{"compound": "CuAgGa2S2Se2", "space_group": "P1", "method": "DFT (PBEsol)", "lowest optical phonon frequency at Γ (imaginary shown as negative) [cm^-1]": 47.56}
{"compound": "CuAu2In", "space_group": "P4/mmm", "method": "PET-OMAD-S (machine-learned potential)", "lowest optical phonon frequency at Γ (imaginary shown as negative) [cm^-1]": 37.91}
{"compound": "Ga2CuPd4Sc", "space_group": "P4/mmm, tetragonal", "method": "DFT (PBEsol)", "lowest optical phonon frequency at Γ (imaginary shown as negative) [cm^-1]": 52.83}
{"compound": "AlInCdSe3Te", "space_group": "P1, triclinic", "system": "+2.4% uniaxial strain along [100]", "method": "r2SCAN meta-GGA", "lowest optical phonon frequency at Γ (imaginary shown as negative) [cm^-1]": 55.30, "average electronic part of the relative permittivity": 6.497, "static refractive index n(0) averaged over directions": 2.549}
{"compound": "Bi4Pb2ZnCd", "space_group": "I-4, tetragonal", "method": "r2SCAN meta-GGA", "lowest optical phonon frequency at Γ (imaginary shown as negative) [cm^-1]": 18.56}
{"compound": "CdI2-type nickel(IV) oxide", "system": "-0.8% uniaxial strain along [1-100]", "method": "vdW-DF2", "remark": "doubtful: it relaxed to a cell whose proportions differ from the given one's by over 8%", "lowest optical phonon frequency at Γ (imaginary shown as negative) [cm^-1]": 454.8}
{"compound": "weberite-type TaLa3O7", "system": "+1% uniaxial strain along [100], other dimensions held", "method": "r2SCAN meta-GGA", "lowest optical phonon frequency at Γ (imaginary shown as negative) [cm^-1]": -38.43, "average electronic part of the relative permittivity": 4.470, "static refractive index n(0) averaged over directions": 2.114}
{"compound": "AgMgCsS2", "space_group": "Cmme, orthorhombic", "system": "-1.5% biaxial strain in the (010) plane", "method": "PET-OMAD-S+D3(BJ) (machine-learned potential)", "lowest optical phonon frequency at Γ (imaginary shown as negative) [cm^-1]": 23.54}
{"compound": "NbFeSb", "space_group": "F-43m", "system": "-2% biaxial strain in the (001) plane", "method": "DFT (PBEsol)", "lowest optical phonon frequency at Γ (imaginary shown as negative) [cm^-1]": 200.4, "κl,avg (300 K) [W/(m·K)]": 30.90, "κ_lat ⊥ c at 300 K [W/(m·K)]": 31.96, "lattice thermal conductivity in the c direction at 300 K [W/(m·K)]": 28.78, "lattice thermal conductivity (κxx + κyy + κzz)/3 at 300 K with one isotope per element [W/(m·K)]": 31.21, "measured": "unstrained NbFeSb (F-43m): thermal conductivity 14 W/(m K) (polycrystal, 295 K, laser flash), thermal conductivity 17.3 W/(m K) (polycrystal, 99% dense, 295 K, less the electrons' part, laser flash), thermal conductivity 17 W/(m K) (polycrystal, 295 K)"}
{"compound": "In2AgSb", "space_group": "Cm, monoclinic", "method": "PET-OMAD-S (machine-learned potential)", "lowest optical phonon frequency at Γ (imaginary shown as negative) [cm^-1]": 21.92}
{"compound": "V2GeN", "space_group": "P6_3/mmc, hexagonal", "system": "on the lattice of Ti2GeN", "method": "HSE06 hybrid DFT", "lowest optical phonon frequency at Γ (imaginary shown as negative) [cm^-1]": 43.32}
{"compound": "SrLiSb", "space_group": "P4/nmm, tetragonal", "method": "HISS+SOC", "lowest optical phonon frequency at Γ (imaginary shown as negative) [cm^-1]": 75.61}